Computed values

Sr₂CoIrIn₄ (Amm2) / DFT-r2SCAN / volume 24 Å^3/atom
K4PdP2S8 (P-1) / DFT-PBEsol / volume 26 Å^3/atom
normal spinel MgAl₂O₄, under biaxial strain of -3% in the (110) plane / DFT-PBEsol / volume 9 Å^3/atom; vs experiment: unstrained MgAl2O4 (Fd-3m): volume 9.45 Å³/atom (diffraction)
NaAgCl₂ (P4̄m2) / PET-OMat-S (machine-learned potential) / volume 29 Å^3/atom
TiNb₂ (Fd3̄m) / SevenNet-l3i5 (machine-learned potential) / volume 19 Å^3/atom
YTi₂Fe₃ (P4/mmm) / DFT-PBEsol / volume 14 Å^3/atom
Sr3CaSe8 (P2) / DFT-PBEsol / volume 27 Å^3/atom
CoSb₂ (I4/mcm) / HSEsol / volume 18 Å^3/atom
LiFeF4 (Cmmm), +0.8% uniaxial strain along [100] / DFT-HSE06 / volume 11 Å^3/atom
alpha-Ta, under biaxial strain of -0.5% in the (111) plane / r2SCAN+SOC / volume 18 Å^3/atom; vs experiment: unstrained Ta (Im-3m): volume 18.01 Å³/atom (diffraction)
La₂Ru₂GeSi (P4mm), 6 GPa / MS-PBEl / volume 20 Å^3/atom
AuAg (I41/amd) / HSE12s / volume 18 Å^3/atom
AgGaSe₂ (P3m1) / MS2 / volume 25 Å^3/atom; vs experiment: AgGaSe2 (I-42d): volume 24.42 Å³/atom (diffraction)
α-Ti (P6₃/mmc), under biaxial strain of -1.2% in the (101̄0) plane / HISS / volume 17 Å^3/atom; vs experiment: unstrained Ti (P63/mmc): volume 17.66 Å³/atom (diffraction)
In₃BAsSb₃ (Pm) / DFT-HSE06 / volume 29 Å^3/atom
ICl₃ (P1̄), 4 GPa / rVV10 / volume 25 Å^3/atom; vs experiment: ICl3 (P-1) at ambient pressure: volume 30.47 Å³/atom (diffraction)